Bi substituting for Cu in CuO [P42/mmc] (1 in 16) was studied in SG4, where its density of states within about 0.4 eV of the Fermi level equals 0.553 states/eV per atom.
InAl3As2Sb2 [P3m1, No. 156] was studied in MACE-MPA-0 (machine-learned potential), where its lowest optical phonon at the zone centre (negative if imaginary) equals 35.38 cm⁻¹.
Within r2SCAN+D3(BJ), ZrSHCl [R3m, No. 160] is found to have a lattice constant a of 3.495 Å and a lattice constant c of 19.14 Å.
Al2BNAs2 [Cm, No. 8] was studied in MGGAC, where its calculated band gap equals 0.69 eV.
The (010) face of BaSnS3 [Pnma, No. 62] (7.9 Å thick layer) was studied in r2SCAN+D3(BJ), where its electron affinity equals 3.97 eV.
The (010) face of NaO [Immm, No. 71] (12.1 Å thick layer) was studied in HSE06 hybrid DFT, where its calculated band gap equals 2.93 eV.
Within r2SCAN+rVV10, NaCuZrS3 [Cmcm, No. 63] is found to have a calculated widest gap near the Fermi level of 0.760 eV and a calculated gap between filled and empty levels of 0.760 eV. Measurements on NaCuZrS3 (Cmcm) find a band gap of 1.4 eV (powder, diffuse reflectance).
YAuBi2 [P4/mmm, No. 123] was studied in HISS, where its density of states within about 0.4 eV of the Fermi level equals 0.392 states/eV per atom.